{"formula": "Y4Ta2Si3C3", "sg": "C2/c, No. 15", "xc": "r2SCAN meta-GGA", "shortest Ta–C distance [Å]": 2.14, "Si–Si nearest-neighbor distance [Å]": 2.46, "shortest Y–C distance [Å]": 2.48}
{"formula": "RbCm2F8", "sg": "C2/m, No. 12", "xc": "r2SCAN meta-GGA", "computed width of the forbidden gap in the insulating spin sub-band [eV]": 5.53}
{"formula": "Ba2Au2BiSb", "sg": "P-6m2", "xc": "r2SCAN+rVV10", "computed bandgap energy [eV]": 0.00}
{"formula": "RaCeMn2O5", "sg": "P4/mmm, No. 123", "xc": "r2SCAN+U", "ΔEf [eV per atom]": -2.78}
{"formula": "Y4PtSeS2", "sg": "P2/m, No. 10", "xc": "r2SCAN meta-GGA", "remark": "metallic, and in good metals electrons carry most of the heat", "Pugh ratio (K/G)": 1.84, "compressional wave velocity [km/s]": 4.68, "transverse sound velocity [km/s]": 2.63, "Debye sound velocity vD [km/s]": 2.93, "Debye temperature θD [K]": 307, "minimum lattice thermal conductivity [W/mK]": 0.69}
{"formula": "Ti2Ta2Co", "sg": "I4/mmm", "xc": "r2SCAN meta-GGA", "real part of the relative permittivity at 633 nm": -4.2, "imaginary dielectric function ε2(633 nm)": 23}
{"formula": "Nd2Fe17N3", "sg": "R-3m", "xc": "r2SCAN meta-GGA", "local magnetic moment on Nd excluding 4f moments [μ_B]": -0.13, "local magnetic moment on N excluding 4f moments [μ_B]": 0.05}
{"formula": "Li2Sn(OH)6·2H2O", "sg": "P21/c, No. 14", "xc": "r2SCAN+rVV10", "elastic stiffness C44 [GPa]": 10.4, "elastic stiffness C55 [GPa]": 30.5, "elastic stiffness C66 [GPa]": 13.8, "elastic stiffness C15 [GPa]": -2.1, "elastic stiffness C25 [GPa]": 0.8, "elastic stiffness C35 [GPa]": 0.9}
{"formula": "ScAg2Sn", "sg": "Pmmn, No. 59", "xc": "r2SCAN meta-GGA", "ρλ figure of merit along the worst transport axis [×10⁻¹⁶ Ω m²]": 29.7}
{"formula": "Na3CeSn2Se6", "sg": "C2/m", "xc": "r2SCAN+rVV10", "ΔEf [eV per atom]": -1.16}
{"formula": "ZrNb2AlB8", "sg": "P6/mmm, No. 191", "xc": "r2SCAN meta-GGA", "free-carrier plasma energy without interband screening [eV]": 5.18, "smallest eigenvalue of the unscreened plasma frequency tensor [eV]": 4.41, "energy of the lowest plasmon mode [eV]": 22.60, "LSPR quality factor −ε′/ε″ (λ = 633 nm)": 0.00, "solar-weighted absorptance of an optically thick sample [%]": 41, "T_lum (film thickness 10 nm) [%]": 22}
{"formula": "Sr2SnSe5", "sg": "P21212", "xc": "r2SCAN+rVV10", "effective mass of electrons along the crystallographic a axis [m_0]": 0.25, "electron mass parallel to the c-axis [m_0]": 0.53, "b-axis electron effective mass [m_0]": 0.79}
{"formula": "PbLaInCl6", "sg": "P-31c, No. 163", "xc": "r2SCAN shifted to the HSE06 gap with spin–orbit coupling", "static refractive index n(0)": 1.88, "high-frequency relative permittivity": 3.55, "real refractive index (589 nm)": 1.95, "optical birefringence (λ → ∞)": 0.056, "birefringence at 589 nm": 0.060, "νd": 20}
{"formula": "Cu2OSe", "sg": "Cmcm", "xc": "r2SCAN meta-GGA", "T_lum (film thickness 10 nm) [%]": 44, "spectral extent of optical hyperbolicity [eV]": 0.23, "average interband dielectric loss factor ε″ over the 800–2500 nm band": 30}
{"formula": "ZrNi4Rh", "sg": "F-43m", "xc": "r2SCAN meta-GGA", "d ln M/d ln V": 1.98, "bulk modulus of elasticity [GPa]": 209}
{"formula": "Y3Cu4Ge2Si2", "sg": "Immm, No. 71", "xc": "r2SCAN meta-GGA", "ΔEf [eV per atom]": -0.69}
{"formula": "Fr2SbF8", "sg": "C2/m", "xc": "r2SCAN meta-GGA", "saturation magnetisation μ_0M_s [T]": 0.043}
{"formula": "CaBi2FeO6", "sg": "R3, No. 146", "xc": "HSE06 hybrid DFT", "computed minimum direct band gap [eV]": 1.13, "computed Eg (with SOC) [eV]": 1.06}
{"formula": "niter (potassium nitrate)", "lab value": "volume 15.96 Å³/atom (298 K, diffraction)", "xc": "r2SCAN meta-GGA", "cell volume per atom [Å³ per atom]": 15.5}
{"formula": "C20H12FIO2S", "sg": "P-1, No. 2", "xc": "r2SCAN+rVV10", "absolute value of the nuclear quadrupole coupling constant of iodine [MHz]": 1809, "position of the highest-frequency peak in the iodine NQR spectrum [MHz]": 543, "electric field gradient Vzz at F [×10²¹ V/m²]": 27.2, "EFG asymmetry parameter η at the F site": 0.21}
{"formula": "TlAuVCl6", "sg": "P1, No. 1", "xc": "r2SCAN+U+rVV10 shifted to the HSE06 gap", "computed energy difference ΔE (absorption onset minus band gap) [eV]": 0.14, "direct optical absorption onset E_onset at 10 μm⁻¹ [eV]": 1.86, "optical absorption coefficient for vertical transitions at a wavelength of 589 nm [per μm]": 8.8, "ideal solar cell efficiency η (thickness L = 0.5 μm, direct absorption) [%]": 24.4}
{"formula": "C3H5N2NaO4S", "sg": "P21/c, No. 14", "xc": "HSE06 hybrid DFT", "computed minimum direct band gap [eV]": 6.30, "computed Eg (with SOC) [eV]": 6.27}
{"formula": "SrCa2Pd8Pt", "sg": "R-3m, No. 166", "xc": "r2SCAN meta-GGA", "mean atoms-in-molecules (AIM) charge on Sr [e]": 1.42, "mean atoms-in-molecules (AIM) charge on Ca [e]": 1.40, "mean atoms-in-molecules (AIM) charge on Pd [e]": -0.42, "mean atoms-in-molecules (AIM) charge on Pt [e]": -0.85}
{"formula": "CsIn2MoF8", "sg": "P-1, No. 2", "xc": "HSE06 hybrid DFT", "size of the largest magnetic moment inside any molybdenum atomic sphere [μ_B]": 1.75}